DFT results

formula, space group, system, functional, remark, result, observed
tetragonal Cs2I6PbSn, P4/m, -, PBEsol, -, hole mass (harmonic mean over directions) 0.153 m_e, -
rhombohedral ordered Hf0.8Zr0.2N, R-3m, "ε_biax = -1.5% in the (0001) plane, all other strains zero", PBEsol, -, "density of states within about 0.2 eV of the Fermi level 0.306 states/eV per atom; energy relative to the unstrained cell 11.12 meV/atom; mean in-plane stress, positive in tension -10.56 GPa", -
trigonal AuCoSn2, P3m1, (0001) in-plane biaxial strain of +1.5%, r2SCAN, -, volume 20 Å³ per atom, -
monoclinic ordered W0.25Mo0.75S2, Cm, -2% uniaxial deformation along [010], PET-OMAD-S+D3(BJ) (machine-learned potential), -, "energy relative to the unstrained cell 4.872 meV/atom; uniaxial stress, positive in tension -4.846 GPa", -
cubic Hg3Zr, Pm-3m, same cell size and shape as ZrIr3, PBE, -, "density of states within about 0.2 eV of the Fermi level 0.671 states/eV per atom; mean Fermi velocity 4.052 10⁵ m/s; Drude plasma energy (mean over directions) 4.737 eV; resistivity times mean free path, ρλ (mean over directions) 11.15 10⁻¹⁶ Ω m²", -
hexagonal LiRbS, P63/mmc, -, r2SCAN, -, bulk modulus 28 GPa, -
trigonal CGeHfSn, P3m1, -, PET-OMAD-S (machine-learned potential), without LO-TO splitting, top optical phonon 655 cm⁻¹, -
monoclinic ordered In0.5Ga0.5AlSe3, Cm, "ε_biax = +2.4% in the (001) plane, all other strains zero", HSE06@PBE, -, computed band gap 2.0 eV, -
trigonal ordered CdS0.75Se0.25, P3m1, -, PBE+D3(BJ), without LO-TO splitting, top optical phonon 306 cm⁻¹, -
Sc2InB2N5, R-3m, -, PBE, doubtful: it includes the strain energy of another functional's geometry, energy of formation 0.0 eV per atom, -
trigonal ordered W0.5Mo0.5Se0.5Te1.5, P3m1, strained +0.75% in shear between [11-20] and [1-100], LDA, -, computed band gap 0.6 eV, -
orthorhombic Ge2Pt3, Cmcm, +2.4% uniaxial deformation along [010], SevenNet-0 (machine-learned potential), -, "energy relative to the unstrained cell 2.965 meV/atom; uniaxial stress, positive in tension 2.365 GPa", -
tetragonal ordered Hf0.5Zr0.5NbO4, P-4m2, (001) in-plane biaxial strain of +1%, PBE, "doubtful: the average over energy may be far from the value at the Fermi level itself, and can even change the other way", density of states within about 0.4 eV of the Fermi level 0.508 states/eV per atom, -
monoclinic ordered In0.75Ga0.25Te0.25Se0.75, Cm, +2% uniaxial deformation along [001], LDA, -, "energy relative to the unstrained cell 2.009 meV/atom; uniaxial stress, positive in tension 1.109 GPa", -
rhombohedral BiNaO6Sr3, R-3c, -1.2% uniaxial deformation along [1-100], PBE, -, lattice constant a 10.01 Å; lattice constant c 11.91 Å; density 5.653 g/cm³; mean distance to the nearest neighbour 2.270 Å; shortest distance from Na to its first shell of neighbours 2.472 Å; longest distance from Na to its first shell of neighbours 2.500 Å, -
trigonal AuInSb2, P3m1, -, PET-OMAD-S (machine-learned potential), -, volume 31 Å³ per atom, -
PtCu, P4mm, -3% uniaxial strain along [100], LDA, -, "density of states within about 0.2 eV of the Fermi level 0.743 states/eV per atom; uniaxial stress, positive in tension -7.158 GPa", -
TiO2-II, Pbcn, +3% biaxial strain in the (010) plane, Buckingham (force field), -, "energy relative to the unstrained cell 20.54 meV/atom; mean in-plane stress, positive in tension 10.72 GPa", -
orthorhombic AgAlCuPt, Pmmm, -, PBEsol, -, volume 14 Å³ per atom, -
orthorhombic AsClCuIn, I212121, (001) in-plane biaxial strain of +3.6%, PBEsol, -, longest distance from Cu to its first shell of neighbours 2.467 Å; strain normal to the (001) plane -5.591 %, -
orthorhombic ordered SnZr0.5Ti0.5O3, Pmm2, -1.5% uniaxial deformation along [010], r2SCAN, doubtful, hole mass (harmonic mean over directions) 0.499 m_e, -
HfSiO4, Imm2, -, TPSS, doubtful, hole mass (harmonic mean over directions) 2.497 m_e, -
tetragonal O5TaV, I4mm, -, PBE, -, volume 17 Å³ per atom, O5TaV (Pnma): volume = 16.19 Å³/atom (diffraction)
rhombohedral AgCu2Pt, R-3m, -, PBEsol, -, "resistivity times mean free path, ρλ (in the basal plane) 7.496 10⁻¹⁶ Ω m²; resistivity times mean free path, ρλ (along c) 11.57 10⁻¹⁶ Ω m²", -
tetragonal NiSiTi2, I-4m2, -, revPBE, doubtful: it includes the strain energy of another functional's geometry, energy of formation -0.5 eV per atom, -
RuCoSnAl, P4mm, "+2% biaxial strain in the (001) plane, other dimensions held", PBEsol, -, "density of states within about 0.2 eV of the Fermi level 0.398 states/eV per atom; spin polarisation near the Fermi level -5.78 %; largest spin moment on one atom 0.452 μB; energy relative to the unstrained cell 13.88 meV/atom; mean in-plane stress, positive in tension 7.775 GPa", -
hexagonal Ni3Sb, P63/mmc, -, MACE-MPA-0 (machine-learned potential), -, energy relative to the Pmmn structure 15.91 meV/atom, -
monoclinic SeSn3Te2, C2/m, -, PET-OMat-S (machine-learned potential), -, volume 31 Å³ per atom, -
monoclinic MgPb3S2Se2, Cm, -, PBEsol, -, density 7.201 g/cm³; mean distance to the nearest neighbour 2.787 Å; lattice constant a 13.69 Å; lattice constant b 4.118 Å; lattice constant c 7.227 Å; β of the conventional cell 100.8 °, -
TiMoSi4, Amm2, -, WC, -, density of states within about 0.2 eV of the Fermi level 0.615 states/eV per atom, -
orthorhombic ordered Mg0.75Zn0.25O, Cmmm, +0.5% uniaxial deformation along [100], PBE, -, "energy relative to the unstrained cell 0.157 meV/atom; uniaxial stress, positive in tension 1.228 GPa", -
monoclinic GeSe4Ti, P2/m, -, LDA, doubtful: it includes the strain energy of another functional's geometry, energy of formation -0.6 eV per atom, -